First-principles data

formula & symmetry & system & method & remark & ionization potential [eV] & expt. \\
\hline
WSSe & R3m & isolated sheet, 3 layers & rVV10 & doubtful & 3.64 & - \\
Bi2Br2ClI3 & - & sheet & LAK & doubtful & 7.05 & - \\
(11-20) AlInN2 surface & R3m & 4.9 Å film & HSE06@PBE & - & 5.78 & - \\
boron phosphide & P63/mmc & isolated sheet, 1 layer & rev-vdW-DF2 & - & 5.24 & - \\
CdCl2-type magnesium chloride & - & isolated sheet, 1 layer & HSE06@PBE & - & 9.20 & - \\
(110) zincblende indium nitride surface & - & 14.1 Å film & DFT-HSE06 & - & 5.82 & - \\
rutile (titanium dioxide) & - & (100) surface plane, 4.6 Å film & DFT-r2SCAN & - & 8.39 & TiO2 (P42/mnm): ionisation energy 8 eV ((110) face) \\
(001) ScLuO3 surface & C2/m & 11.7 Å film & DFT-PBE & - & 6.07 & - \\
(11-20) GaAlB2N4 surface & P3m1 & 4.3 Å film & HSE06@PBE & - & 5.87 & - \\
GST124 & - & isolated sheet & DFT-PBEsol & doubtful & 5.04 & - \\
(11-20) B2NP surface & P3m1 & 7.2 Å film & DFT-PBE & - & 4.90 & - \\
indium monotelluride & P-6m2 & isolated sheet, 1 layer & HSE06@PBE & - & 5.80 & - \\